DFT (LDA) predicts that AgSe3 (silver selenide) (space group #229) (remark: doubtful) has a mean density of states in a window of roughly ±0.4 eV centred on E_F of 0.510 states/eV per atom.
SevenNet-l3i5 (machine-learned potential) gives scandium orthoaluminate (ScAlO3) (space group #74) an incompressibility of 199 GPa. In experiments on ScAlO3 (GdFeO3-type perovskite, Pnma), the bulk modulus is 218 GPa (isothermal, from high-pressure compression).
PET-MAD-S 1.6 (machine-learned potential) gives HfZr2N4 (hafnium zirconium nitride) (space group #74) a v_t (polycrystal) of 3.663 km s⁻¹ and a Debye temperature Θ_D from the average sound velocity of 513.5 K.
DFT-PBE predicts that Al6As4BiSb (space group C222) has a directional harmonic mean hole mass ⟨1/m_h*⟩⁻¹ of 0.156 mₑ and an E_mix (ref. Al3As2Bi and Al3As2Sb, both I-4m2) of 0.810 meV atom⁻¹.
PBE+D3(BJ) predicts that a neutral Bi-on-Se antisite (site 6 of 6) in BiSb3Se6 (space group Cm) (30-atom cell) has a mean radial shift ⟨Δr⟩ of the defect's first neighbours (negative if inward) of 0.066 Å and a largest atomic shift in the host crystal of 0.131 Å.
DFT-PBEsol predicts that the (11-20) facet of MgCuZnO3 (magnesium copper zinc oxide) (space group #156) (t_film = 8.0 Å) has a net magnetization of 0.16 μB/atom.
EAM (force field) gives the (0 1 0) facet of intermetallic TiMo (space group #65) (t_film = 14.0 Å) a surface energy σ of 1.76 J/m^2.
DFT-PBEsol predicts that ScInGa2O6 (scandium indium gallium oxide) (space group #146) has a modulus of rigidity (Hill average) of 80.08 GPa, a polycrystalline Young's modulus (Hill) of 211.7 GPa, an elastic stiffness constant C11 of 334.7 GPa and an elastic stiffness constant C12 of 167.3 GPa.
DFT (r2SCAN) predicts that the (1 1 0) facet of zinc-blende titanium(IV) carbide (space group #216) (t_film = 8.3 Å) has an electron affinity χ of 3.27 eV.
AM05 gives neutral C at an interstitial site (C_i) in Ta2BP (space group #166) (28-atom simulation cell, with respect to the elemental phases) (remark: doubtful: it includes the strain energy of another functional's geometry) a defect formation energy of 2.69 eV.
DFT (r2SCAN) predicts that Y4SbAsS3 (space group #187) has an ω_max(Γ) of the simulation cell of 353.2 cm-1 and an E_mix (ref. Y4As2S3 and Y4Sb2S3, both P-6m2) of 24.04 meV atom⁻¹.
DFT-PBEsol predicts that a two-dimensional crystal of Al4In2Te3Se3 has a ΔH_f of -0.43 eV per atom.
AIREBO (force field) predicts that the neutral C self-interstitial (C_i) in graphite (carbon) (space group #194) (48-atom simulation cell, with respect to the elemental phases) (remark: doubtful: it includes the strain energy of another functional's geometry) has a defect formation energy of 10.12 eV.
DFT-PBE gives the (11-20) facet of Lu2Pt2BiSb (lutetium platinum bismuth antimonide) (space group #160) (t_film = 4.6 Å) (remark: doubtful) an E_vac − E_F of 3.25 eV.
PBE+D3 predicts that H2CdO2 (space group #164) has a calculated max. energy gap near E_F of 1.769 eV and a calculated HOMO-LUMO energy gap ΔE_HL of 1.769 eV. In experiments on H2CdO2 (P-3m1), the band gap is 4.45 eV (nanostructure, 40 nm, optical absorption).
DFT-PBE predicts that a neutral Ti vacancy defect (v_Ti) in C54 titanium disilicide (simulation box of 36 atoms) has a mean density of states in a window of roughly ±0.4 eV centred on E_F of 0.426 states/eV per atom.
DFT (r2SCAN) predicts that a neutral S vacancy defect (v_S) (next to 3 W) in a sheet of W2MoS6 (tungsten molybdenum sulfide) (simulation box of 27 atoms) has an IP of 5.84 eV.
DFT-PBEsol gives a neutral Si vacancy defect (v_Si) in Si2GeSn (space group #115) (32-atom simulation cell, +2% equibiaxial strain parallel to (001)) a mean radial shift ⟨Δr⟩ of the defect's first neighbours (negative if inward) of -0.235 Å and a largest atomic shift in the host crystal of 0.376 Å.
DFT-PBEsol predicts that the (0001) facet of ilmenite-type calcium metastannate (t_film = 15.2 Å) has an electron affinity χ of 1.34 eV.
DFT-PBEsol predicts that the (1 0 0) facet of Sr2Ca2Bi2O (strontium calcium bismuth oxide) (space group #44) (t_film = 4.8 Å) has an electron affinity χ of 2.04 eV.
DFT-PBE gives TaNbN2 (tantalum niobium nitride) (space group #25) a ΔH_f of -1.12 eV per atom.
PBE+D3(BJ) gives a Hg substitutional on Ga (Hg_Ga) in GaAlN2 (gallium aluminum nitride) (space group #26) (on 1 of 8 sublattice sites) a total magnetization of the cell of 1 Bohr magnetons and a maximum atom-resolved spin moment of 0.279 Bohr magnetons.
HSE06@PBE gives a (0001) slab of carbon dioxide (CO2) (ca. 8 Å thick, outermost oxygen exchanged for selenium) an electron affinity χ of 3.03 eV.
PET-MAD-S 1.6 (machine-learned potential) predicts that the (1 0 0) facet of bismuth oxyselenide (Bi2O2Se) (space group #139) (t_film = 5.9 Å) has a surface energy σ of 0.88 J/m^2.
DFT (r2SCAN) predicts that a Ni substitutional on Cr (Ni_Cr) (site 1 of 2) in ZrTi2Cr2N5 (zirconium titanium chromium nitride) (space group #160) (on 1 of 8 sublattice sites) has a mean density of states in a window of roughly ±0.4 eV centred on E_F of 0.256 states/eV per atom, an electron spin polarization in an energy window around E_F of -15.59 %, a total magnetization of the cell of 19.33 Bohr magnetons and a maximum atom-resolved spin moment of 2.317 Bohr magnetons.
DFT (r2SCAN) predicts that a two-dimensional crystal of Ta2MoO8 (tantalum molybdenum oxide) has an average nearest-neighbor distance of 1.806 Å, a thickness excluding van der Waals radii of 4.642 Å, an a of 3.762 Å, a b-axis lattice constant of 19.48 Å and an avg. NN distance (Ta) of 1.707 Å.
hybrid DFT (HSE06) gives an O substitutional on F (O_F) in trilithium hexafluoroferrate (Li3FeF6) (space group #162) (O doping level: 5.56%) a calculated HOMO-LUMO energy gap ΔE_HL of 3.482 eV, a total magnetization of the cell of 14 Bohr magnetons and a maximum atom-resolved spin moment of 4.343 Bohr magnetons.
DFT-PBEsol predicts that a neutral Co vacancy defect (v_Co) in cobaltous carbonate (CoCO3) (space group #167) (simulation box of 30 atoms) (remark: not the ground state; doubtful) has a total magnetization of the cell of 9 Bohr magnetons.
optB86b-vdW gives molybdenum sulfoselenide (MoSeS) (space group #12) a directional harmonic mean hole mass ⟨1/m_h*⟩⁻¹ of 0.826 mₑ.
MS2 predicts that a two-dimensional crystal of VReSeS3 (remark: doubtful) has an electron affinity χ of 4.29 eV.
DFT (LDA) predicts that Ga4Te2SeS (space group #8) (remark: doubtful: it includes the strain energy of another functional's geometry) has a ΔH_f of -0.45 eV per atom.
HSE06@PBE predicts that a neutral Se vacancy defect (v_Se) in a sheet of Ga2SeS (simulation box of 36 atoms) (remark: doubtful) has an electron affinity χ of 4.25 eV.